First-principles data

Q: What does DFT (r2SCAN) give for clausthalite (lead(II) selenide) (+1.5% biaxial strain in the (001) plane)?
A: The volume is 30.2 Å³/atom.
Measurements on unstrained PbSe (Fm-3m) find a volume of 28.71 Å³/atom (diffraction).

Q: What does DFT (PBEsol) give for Ga<sub>2</sub>AlP<sub>2</sub>Sb (space group I-4m2)?
A: The lattice constant a is 4.018 Å, the lattice constant c is 16.94 Å, the density is 4.252 g/cm³ and the mean distance to the nearest neighbour is 2.427 Å.

Q: What does DFT (PBE) give for tantalum vanadium carbide (Ta<sub>3</sub>VC<sub>4</sub>) (space group Cmmm) (on the lattice of Ta3NbC4)?
A: The density of states within about 0.2 eV of the Fermi level is 0.405 states/eV per atom.

Q: What does DFT (PBEsol) give for Al<sub>2</sub>AsN (space group P-4m2)?
A: The volume is 15.6 Å³/atom.

Q: What does DFT (PBEsol) give for sodium scandium selenide (NaScSe<sub>2</sub>) (space group R-3m) (remark: without LO-TO splitting)?
A: The highest zone-center phonon is 283 cm-1.

Task: estimate the DFT (r2SCAN) result for cubic lithium antimonide (-1.5% uniaxial strain along [111]).
Answer: lattice constant a 6.500 Å, density 3.449 g/cm³, mean distance to the nearest neighbour 2.785 Å, shortest distance from Sb to its first shell of neighbours 2.784 Å, longest distance from Sb to its first shell of neighbours 2.825 Å and mean transverse strain 0.037 %
Measurements on unstrained Li3Sb (β, Fm-3m) find a density of 3.29 g/cm³. Measurements on unstrained Li3Sb (β, cubic, Fm-3m) find a = 6.56 Å.

Task: estimate the DFT (PBEsol) result for scheelite-type potassium pertechnetate.
Answer: elastic constant C33 35.07 GPa, elastic constant C44 13.51 GPa, Poisson's ratio (Hill average) 0.276, longitudinal speed of sound in a polycrystal 3.390 km/s, transverse speed of sound in a polycrystal 1.885 km/s and elastic Debye temperature 244.2 K

Task: estimate the DFT (PBEsol) result for tungsten titanium carbide (WTiC<sub>2</sub>) (space group P-6m2).
Answer: resistivity at 300 K 66.2 μΩ cm